Computed values

With DFT-HSE06, we obtain for rhombohedral FrBe2BO3F2 (space group R32) (+1% isotropic strain within the (0001) plane) a calculated band-gap energy of 7.36 eV. With DFT-HSE06, we obtain for monoclinic MgCdZnSe3 (space group Cm) a calculated band-gap energy of 2.34 eV. Calculations on monoclinic Na2YBiTe4 (space group P2/m) with B3PW91 yield a calculated band-gap energy of 2.32 eV. With HLE16, we obtain for trigonal In2SiGeO6 (space group P31m) a calculated band-gap energy of 2.44 eV. Calculations on hexagonal CoCu2 (space group P-62m) with HISS yield a calculated band-gap energy of 0.00 eV. With DFT-HSE06, we obtain for trigonal BaRhO6I (space group P312) (+6.75% shear deformation between [11-20] and [0001]) a calculated band-gap energy of 3.35 eV. With evGW@r2SCAN, we obtain for monoclinic Al2InBNP3 (space group Cm) a calculated band-gap energy of 0.95 eV. With DFT-PBEsol, we obtain for tetragonal Hg4SeTe3 (space group P-4m2) a calculated band-gap energy of 0.00 eV. With DFT-HSE06, we obtain for tetragonal Ti2Co3NiAl6 (space group I4mm) (at p = 6 GPa) a calculated band-gap energy of 0.00 eV. Calculations on trigonal AlB5N6 (space group P3m1) (+1.5% isotropic strain within the (0001) plane) with DFT-HSE06 yield a calculated band-gap energy of 5.16 eV. Calculations on rhombohedral Mg3InGe8 (space group R-3m) with HISS yield a calculated band-gap energy of 0.00 eV. With DFT-PBEsol, we obtain for trigonal KLiHgF6 (space group P312) a calculated band-gap energy of 0.00 eV. When unstrained Sr2SnO4 (Cmce) is measured, the optical gap is 4.6 eV (roughly, at an unstated temperature, by optical absorption). With DFT-PBEsol, we obtain for orthorhombic Sr2SnO4 (space group Pbam) (in the unit cell of Ca2SnO4) a calculated band-gap energy of 2.91 eV. With optB88-vdW, we obtain for monoclinic In2SnSe4 (space group C2/m) a calculated band-gap energy of 0.00 eV. With HSE12s, we obtain for tetragonal MgPtPd2 (space group P4/mmm) (biaxially strained by +2% in the (001) plane, cell otherwise fixed) a calculated band-gap energy of 0.00 eV. Measurements on WSi2 (hexagonal, P6222) find a band gap of 0.4 eV (film, resistivity vs temperature). Calculations on hexagonal WSi2 (space group P6222) (+0.8% uniaxial strain along [11-20]) with M06-HF yield a calculated band-gap energy of 4.87 eV. With DFT-PBEsol, we obtain for trigonal Ba2CaSrNb2O9 (space group P-3m1) a calculated band-gap energy of 3.01 eV. With r2SCANh, we obtain for orthorhombic TlCu2NbS4 (space group Ama2) a calculated band-gap energy of 2.54 eV. Calculations on monoclinic Sr6S5Se (space group C2/m) (+1.5% isotropic strain within the (001) plane) with DSH yield a calculated band-gap energy of 4.21 eV. With DFT-HSE06, we obtain for cubic Ni4In5Sn3 (space group P-43m) a calculated band-gap energy of 0.00 eV. With WC, we obtain for rhombohedral HYSe2 (space group R3m) a calculated band-gap energy of 0.00 eV. Calculations on ZrPdSi (space group Pnma) with HSE03 yield a calculated band-gap energy of 0.00 eV. In experiments on LuPO4 (I41/amd), the optical gap is 8.6 eV (host exciton creation energy). Calculations on tetragonal LuPO4 (space group P4/nbm) with DD-RSH-CAM yield a calculated band-gap energy of 8.44 eV. Calculations on rhombohedral Li2TlAsI6 (space group R-3) with GW (G0W0 from PBE) yield a calculated band-gap energy of 2.90 eV.